Compound & Space group & Case & Theory & Result & observed \\
\hline
tetragonal Co$_{3}$CuBe$_{2}$Si$_{2}$ & P$\bar{4}$m2 & - & DFT-r2SCAN & heat of formation -0.3 eV/atom & - \\
tetragonal silver metaphosphate & I$\bar{4}$m2 & - & DFT-PBE & heat of formation -1.5 eV/atom & - \\
Rb2NaYH6 (rubidium sodium yttrium hydride) & Fm-3m & - & DFT-PBE & ρ 2.54 g/cm3; crystal binding energy relative to isolated atoms 2.30 eV/atom & - \\
monoclinic Mg(HF)$_{2}$(BF$_{4}$)$_{2}$ & P2$_{1}$/c & orbitals: B F H Mg & r2SCAN+rVV10 & theoretical band gap of the free-standing monolayer 9.31 eV & - \\
cubic La$_{5}$Y$_{2}$Rh$_{3}$ & I2$_{1}$3 & - & DFT-r2SCAN & net magnetization 0.1 μ_B/atom & - \\
orthorhombic HfFe$_{2}$Ge$_{2}$ & Pbcm & - & DFT-r2SCAN & net magnetization 0.0 μ_B/atom & - \\
rhombohedral Bi$_{2}$Hf$_{5}$S$_{13}$ & R$\bar{3}$m & - & r2SCAN+rVV10 & ρ 6.15 g/cm3; energy relative to the most stable decomposition products 45 meV/atom; crystal binding energy relative to isolated atoms 5.35 eV/atom & - \\
monoclinic KCu$_{2}$Mg$_{2}$V$_{3}$O$_{12}$ & C2/c & - & DFT-r2SCAN & ρ 3.80 g/cm3; energy relative to the most stable decomposition products 17 meV/atom; crystal binding energy relative to isolated atoms 5.32 eV/atom & - \\
hexagonal NbFeB & P$\bar{6}$2m & - & DFT-r2SCAN & noncollinear stabilization energy relative to the most stable collinear configuration 16.4 meV per magnetic atom; stabilisation energy of non-collinear magnetic order at fixed crystal structure 16.5 meV per magnetic atom; energy lowering from the most stable planar or collinear to a non-coplanar spin structure 0.0 meV per magnetic atom; stabilisation energy of the lowest-energy order found (collinear or non-collinear) with respect to the candidate's own magnetic order 19.5 meV per magnetic atom; angle between the nearest non-collinear spins 120 degrees; net magnetization per magnetic atom after relaxation of the spin directions 0.00 μB & - \\
cubic RbPdCrF$_{6}$ & F$\bar{4}$3m & - & DFT-r2SCAN & ρ 4.34 g/cm3; energy relative to the most stable decomposition products 38 meV/atom; crystal binding energy relative to isolated atoms 4.04 eV/atom & - \\
NpNiB4 (neptunium nickel boride) & P4/mmm & - & DFT-r2SCAN & heat of formation -0.6 eV/atom & - \\
cubic CdZn$_{3}$S$_{4}$ & P$\bar{4}$3m & - & DFT-HSE06 & theoretical lowest direct bandgap 2.94 eV & Cd0.25Zn0.75S (alloy, P63mc): band gap 3.2 eV (film, optical absorption) \\
trigonal Tl$_{2}$FePd$_{3}$S$_{6}$ & P$\bar{3}$m1 & - & a test of r2SCAN's magnetic order (no splitting calculated) & average altermagnetic spin splitting (HSE06) 0.000 eV & - \\
tetragonal Cs$_{2}$CuF$_{6}$ & I4/mmm & - & DFT-PBE & net magnetization 0.1 μ_B/atom & - \\
rhombohedral Y$_{2}$GeI$_{2}$ & R$\bar{3}$m & - & DFT-PBE & cell volume per atom 36 Å³/atom & - \\
monoclinic K$_{2}$Na$_{4}$Ir$_{2}$O$_{7}$ & C2/m & - & DFT-r2SCAN & ρ 4.55 g/cm3; crystal binding energy relative to isolated atoms 4.01 eV/atom & - \\
tetragonal OsOF$_{3}$ & I4/m & - & r2SCAN+rVV10 & ρ 6.94 g/cm3; crystal binding energy relative to isolated atoms 4.54 eV/atom & - \\
Sr2NbHO3 & Immm & - & DFT-r2SCAN & ρ 5.31 g/cm3; energy relative to the most stable decomposition products 114 meV/atom; crystal binding energy relative to isolated atoms 5.33 eV/atom & - \\
cubic Hf$_{2}$MnIr & Fm$\bar{3}$m & - & DFT-r2SCAN & heat of formation -0.6 eV/atom & - \\
monoclinic Li$_{7}$VF$_{9}$ & Cm & element: V & PBEsol+U+V & mean Hubbard parameter U from linear-response calculations 5.79 eV; average metal–ligand intersite Hubbard V from linear response 1.28 eV; d character of the VBM (PBEsol+U+V) 82 % & - \\
monoclinic CrC$_{2}$O$_{4}$ & C2/m & double counting: following, kelvin: 600 & PBEsol+DMFT at 600 K & magnetic-ion contribution to the states at the poorer edge of the DMFT gap (0 if there is no gap or a wide band sets it) 3 %; mean long-time local moment on chromium in dynamical mean-field theory 3.9 μB & - \\
rhombohedral Co$_{3}$Al$_{3}$Cr$_{2}$O$_{12}$ & R3 & - & r2SCAN+U & maximum magnetic moment on an individual atom 2.38 μB; magnetization 0.00 T; energy advantage of parallel spin alignment over the best alternative arrangement -78 meV per magnetic atom & - \\
cubic Ti$_{2}$MoSn & Fm$\bar{3}$m & - & DFT-r2SCAN & heat of formation -0.3 eV/atom & - \\
monoclinic Cs$_{2}$P$_{4}$O$_{11}$ & C2 & - & DFT-r2SCAN & theoretical band gap 5.9 eV & - \\
orthorhombic La$_{2}$AgRuO$_{6}$ & Pnnm & - & DFT-r2SCAN & cell volume per atom 15 Å³/atom & - \\
tetragonal K$_{2}$CaP$_{4}$O$_{12}$ & I$\bar{4}$ & - & G₀W₀@r2SCAN & theoretical difference between the direct and fundamental G0W0 band gaps without excitonic effects 0.14 eV & - \\
tetragonal YCuAs$_{2}$ & P4/nmm & - & DFT-r2SCAN & bulk elastic modulus 95 GPa & - \\
tetragonal BeMnO$_{2}$ & I$\bar{4}$2d & - & PBE+U & theoretical band gap 2.5 eV & - \\
trigonal Li$_{3}$Al$_{3}$O$_{2}$(CN$_{2}$)$_{4}$ & P$\bar{3}$m1 & - & DFT-HSE06 & theoretical lowest direct bandgap 5.32 eV & - \\
rhombohedral Ac$_{2}$NiCoO$_{6}$ & R$\bar{3}$ & transition: Curie & r2SCAN linear response, mean field & mean-field T$_{C}$ from linear-response exchange parameters 534 K & - \\
rhombohedral Cs$_{6}$PI$_{3}$ & R$\bar{3}$c & - & r2SCAN+rVV10 & cell volume per atom 53 Å³/atom & - \\
B2 MgRh & - & - & DFT-r2SCAN & ρ 7.16 g/cm3; energy relative to the most stable decomposition products -60 meV/atom; crystal binding energy relative to isolated atoms 4.04 eV/atom; density of states at the Fermi energy 0.45 per eV per atom & - \\